Computed values

compound & symmetry & case & functional & remark & result & experiment \\
\hline
BP & P-6m2 & - & LDA & - & volume 10.0 Å³ per atom & BP (F-43m): volume = 11.68 Å³/atom (diffraction) \\
tetragonal GaAlSc4N6 & P4/nmm & under biaxial strain of +1.5% in the (100) plane, other dimensions fixed & PET-OMAD-S (machine-learned potential) & - & energy relative to the unstrained cell 7.373 meV/atom; mean in-plane stress, positive in tension 7.266 GPa & - \\
monoclinic SnGe7Se8 & Cm & - & LDA & doubtful: it includes the strain energy of another functional's geometry & formation energy -0.20 eV per atom & - \\
trigonal Ti3SSe5 & P3m1 & - & rev-vdW-DF2 & - & density of states within about 0.2 eV of the Fermi level 0.296 states/eV per atom & - \\
orthorhombic Al3P2As & Imm2 & lattice parameters set to Ga3P2As values & PBEsol & - & lowest optical phonon at the zone centre (negative if imaginary) 103.3 cm⁻¹; mean electronic relative permittivity 8.681; long-wavelength refractive index (mean over directions) 2.946 & - \\
Sr2TiSnO6 & I4/m & +2% uniaxial strain along [001] & SevenNet-l3i5 (machine-learned potential) & - & energy relative to the unstrained cell 3.190 meV/atom; uniaxial stress, positive in tension 3.850 GPa & - \\
hexagonal AgRb5Se3 & P-62m & - & r2SCAN0 & - & calculated smallest direct gap 2.625 eV & - \\
HfZr2Ti2N5 & I4/mmm & +2.4% biaxial strain in the (110) plane & revPBE & - & density of states within about 0.2 eV of the Fermi level 0.420 states/eV per atom & - \\
HfZrSe2Te2 & P2/m & +2.4% uniaxial strain along [001], other dimensions held & rVV10 & - & density of states within about 0.2 eV of the Fermi level 0.156 states/eV per atom; energy relative to the unstrained cell 4.280 meV/atom; uniaxial stress, positive in tension 1.991 GPa & - \\
cubic AlCuCo & F-43m & under biaxial strain of +1.5% in the (111) plane, other dimensions fixed & PW91 & - & net magnetic moment 0.33 μB per atom & - \\
cubic InFe3 & Pm-3m & - & PBEsol & - & density of states within about 0.2 eV of the Fermi level 0.480 states/eV per atom; mean Fermi velocity 3.064 10⁵ m/s; spin polarisation near the Fermi level -51.71 %; largest spin moment on one atom 2.354 μB & - \\
rhombohedral PdCo & R-3m & -1% strain applied along the [0001] axis & PBEsol & - & lattice constant a 2.649 Å; lattice constant c 12.58 Å; density 10.78 g/cm³; mean distance to the nearest neighbour 2.595 Å; shortest distance from Pd to its first shell of neighbours 2.595 Å; longest distance from Pd to its first shell of neighbours 2.649 Å & - \\
AuInSn2 & P4mm & - & PBEsol & - & formation energy -0.07 eV per atom & - \\
Mg5ZnO6 & P31m & +3% biaxial strain in the (10-10) plane & r2SCAN & doubtful & hole mass (harmonic mean over directions) 1.442 m_e & - \\
KZnP & P63/mmc & +1% biaxial strain in the (0001) plane & r2SCAN & - & calculated band gap 1.38 eV & - \\
trigonal Ga2In2SSe3 & P3m1 & - & PBEsol+D3(BJ) & - & calculated smallest direct gap 0.314 eV & - \\
tetragonal HgCd2Te3 & I-4m2 & - & LDA+U & - & elastic constant C44 20.90 GPa; Poisson's ratio (Hill average) 0.356; longitudinal speed of sound in a polycrystal 3.132 km/s; transverse speed of sound in a polycrystal 1.481 km/s; elastic Debye temperature 154.2 K & - \\
tetragonal AlIn2Sb3 & I-4m2 & - & PBE & doubtful & elastic constant C13 28.96 GPa; elastic constant C33 58.27 GPa; elastic constant C44 27.18 GPa & - \\
tetragonal HfO2 & - & +4.5% [001]/[100] shear strain & PBE & without LO-TO splitting & highest zone-center phonon frequency 658 cm⁻¹ & unstrained HfO2 (P21/c): highest zone-centre phonon = 773 cm⁻¹ (Raman scattering) \\
rock-salt TaC & Fm-3m & - & PET-OMAD-S (machine-learned potential) & - & volume 10.9 Å³ per atom & volume = 11.04 Å³/atom (diffraction) \\
LaFeLu2O6 & Amm2 & - & CHGNet 0.3.0 (machine-learned potential) & without LO-TO splitting & highest zone-center phonon frequency 563 cm⁻¹ & - \\
trigonal ZnHgSTe & P3m1 & - & Stillinger-Weber (force field) & - & elastic constant C44 21.30 GPa; Poisson's ratio (Hill average) 0.336; longitudinal speed of sound in a polycrystal 3.794 km/s; transverse speed of sound in a polycrystal 1.884 km/s; elastic Debye temperature 210.8 K & - \\
cubic Co7Fe9 & Pm-3m & -1.6% strain applied along the [110] axis & PBE & - & density 8.314 g/cm³; mean distance to the nearest neighbour 2.444 Å; shortest distance from Fe to its first shell of neighbours 2.443 Å; longest distance from Fe to its first shell of neighbours 2.473 Å; mean transverse strain 0.470 % & - \\
orthorhombic WSiO4 & Pnna & - & MACE-MPA-0 (machine-learned potential) & - & highest zone-centre vibration of the computed cell 737.1 cm⁻¹ & - \\